PBEsol+DMFT at 600 K predicts that NiZnLa3SrO8 (space group Cm) (double counting: following, kelvin: 600) has a relative spectral weight of the magnetic ions at the poorer edge of that gap of 44 %.
a study of an altermagnet's splitting in HSE06 (with r²SCAN's k-mesh correction) gives MnBaO2 (space group Ima2) a mean altermagnetic spin-splitting energy calculated with the HSE06 hybrid functional of 0.028 eV.
r²SCAN+U predicts that CrNaO3 (space group Pnma) has a maximum local moment m_max of 0.88 Bohr magnetons, a saturation magnetisation μ_0M_s of 0.00 T and an energy of the lowest non-ferromagnetic order relative to the ferromagnetic state of -22 meV per magnetic atom.
r2SCAN predicts that SnPtBa (space group Pnma) has a computed band gap of 0.00 eV.
HSE06 predicts that N2S3Cl2 (space group P1) has a computed band gap of 2.23 eV.
r2SCAN gives HfRuTe (space group F-43m) a density ρ of 11.02 g/cm3, a formation energy with respect to competing phases of 65 meV atom⁻¹ and an atomisation energy per atom of 5.70 eV/atom.
r²SCAN+rVV10 predicts that Al2PdS4 (space group I4/m) has a V/N of 20.2 Å^3/atom.
PBE gives Gd2BaO4 (space group Cmcm) a density ρ of 7.34 g/cm3, a formation energy with respect to competing phases of 34 meV atom⁻¹ and an atomisation energy per atom of 6.28 eV/atom.
r2SCAN gives Cs3HS2O8 (space group C2/m) an optical dielectric constant calculated with r2SCAN of 2.40.
r²SCAN+rVV10 predicts that TiTl2OBr4 (space group P4mm) has a total magnetic moment per atom of 0.00 μB per atom.
r2SCAN gives Sn3Ti5 (space group P6_3/mcm) a V/N of 19.0 Å^3/atom. When it is measured, the volume is 19.13 Å³/atom (diffraction).
r2SCAN gives LiScCu2Sb2 (space group P-3m1) a V/N of 18.2 Å^3/atom.
r2SCAN predicts that Hf4CuSi4 (space group C2/m) has a total magnetic moment per atom of 0.00 μB per atom.
r2SCAN gives VCuKS3 (space group Cmcm) a V/N of 19.8 Å^3/atom.
r²SCAN+rVV10 gives NiI2 (space group P-3m1) a V/N of 29.3 Å^3/atom.
r2SCAN predicts that Li2PdP (space group P63/mmc) has a formation energy from the elements of -0.72 eV/atom.
HSE06 predicts that KF2 (space group I4/mmm) has a computed minimum direct energy gap of 2.70 eV.
r2SCAN predicts that Ta5B6 (space group Cmmm) has a V/N of 10.6 Å^3/atom. Measurements on it find a volume of 10.61 Å³/atom (diffraction).
r2SCAN gives FeLiN (space group Pmn2_1) a V/N of 10.7 Å^3/atom.
r2SCAN predicts that Al3Cu2 (space group P-3m1) has a computed band gap of 0.00 eV.
r²SCAN+rVV10 gives Bi-IV (space group Cmce) a formation energy from the elements of 0.12 eV/atom.
r²SCAN+rVV10 gives Lu(OH)Se·H2O (space group Pmm2) a formation energy from the elements of -1.64 eV/atom.
r2SCAN gives Cu4Cs2ClF11 (space group C2) a V/N of 15.6 Å^3/atom.
r2SCAN predicts that Mn2CoKS4 (space group P2/c) has a formation energy from the elements of -0.95 eV/atom.